{"formula": "YNi4Sb2 (100) surface", "sg": "No. 136", "case": "slab thickness = 11.1 Å", "xc": "HISS+SOC", "calculated electronic band gap [eV]": 0.00}
{"formula": "Ti3RhCo4Ir4", "sg": "No. 10", "xc": "DFT-r2SCAN", "calculated electronic band gap [eV]": 0.00}
{"formula": "IrRhPt4Al8", "sg": "No. 10", "xc": "SG4", "calculated electronic band gap [eV]": 0.00}
{"formula": "MnCoSi2", "sg": "No. 12", "xc": "optB88-vdW", "calculated electronic band gap [eV]": 0.00}
{"formula": "BaTa2O6", "sg": "C2/m", "xc": "DFT-HSE06", "calculated electronic band gap [eV]": 5.62, "expt.": "BaTa2O6 (orthorhombic): band gap 4.1 eV"}
{"formula": "HfZrO (11-20) surface", "sg": "No. 156", "case": "slab thickness = 8.1 Å", "xc": "DFT-r2SCAN", "calculated electronic band gap [eV]": 0.00}
{"formula": "PdAuIn2 (110) surface", "sg": "No. 225", "case": "slab thickness = 11.7 Å", "xc": "WC", "calculated electronic band gap [eV]": 0.00}
{"formula": "CsKPdH2", "sg": "I4mm", "case": "(110) surface, 6.0 Å film", "xc": "HLE17", "calculated electronic band gap [eV]": 1.98}
{"formula": "MgZrPdAg", "sg": "No. 216", "xc": "DFT-r2SCAN", "calculated electronic band gap [eV]": 0.00}
{"formula": "Al2O3 (aluminum(III) oxide)", "sg": "No. 194", "case": "(10-10) face, slab thickness = 5.2 Å", "xc": "DFT-HSE06", "calculated electronic band gap [eV]": 4.80, "expt.": "bulk Al2O3 (α, R-3c): band gap 8.8 eV (direct)"}
{"formula": "RbLiSnBrCl5", "sg": "No. 1", "xc": "DFT-r2SCAN", "calculated electronic band gap [eV]": 3.17}
{"formula": "SrRu2SiP (100) surface", "sg": "No. 107", "case": "slab thickness = 8.2 Å", "xc": "HSEsol", "calculated electronic band gap [eV]": 0.00}
{"formula": "GaAl3P3As (11-20) surface", "sg": "No. 156", "case": "slab thickness = 3.9 Å", "xc": "DFT-PBEsol", "calculated electronic band gap [eV]": 2.03}
{"formula": "PdCuZnAl", "case": "(110)-oriented slab, ~11 Å thick, outermost Al replaced by In", "xc": "DFT-PBEsol", "calculated electronic band gap [eV]": 0.00}
{"formula": "BeGeN2 (110) surface", "sg": "No. 122", "case": "slab thickness = 4.4 Å", "xc": "DFT-HSE06", "calculated electronic band gap [eV]": 2.28, "expt.": "bulk BeGeN2 (Pmc21): band gap 4.9 eV (powder, diffuse reflectance)"}
{"formula": "RuInPb", "sg": "No. 74", "xc": "DFT-HSE06", "calculated electronic band gap [eV]": 0.00}
{"formula": "AsS (arsenic(II) sulfide)", "sg": "No. 12", "xc": "HSE06+D3(BJ)", "remark": "doubtful", "calculated electronic band gap [eV]": 0.61, "expt.": "AsS (α-realgar, P21/c): band gap 2.4 eV"}
{"formula": "Cs2KAu3C6", "sg": "C2/m", "xc": "revPBE0", "calculated electronic band gap [eV]": 3.61}
{"formula": "La3Rh4Ga2", "sg": "No. 12", "xc": "DFT-r2SCAN", "calculated electronic band gap [eV]": 0.00}
{"formula": "MgNi5As2", "sg": "No. 12", "xc": "HSE03", "calculated electronic band gap [eV]": 0.00}
{"formula": "Sr2ZnO2I2", "sg": "I4/mmm", "case": "sheet, 2 layers", "xc": "r²SCAN+D4", "calculated electronic band gap [eV]": 2.08}
{"formula": "AlGa3Te3Se", "sg": "No. 8", "xc": "HSE06+D3(BJ)", "calculated electronic band gap [eV]": 1.19}
{"formula": "Y2CoSi2", "sg": "No. 12", "xc": "DFT-HSE06", "calculated electronic band gap [eV]": 0.00}
{"formula": "Ag2HgSiS4", "sg": "I-42m", "xc": "DFT-HSE06", "calculated electronic band gap [eV]": 1.44}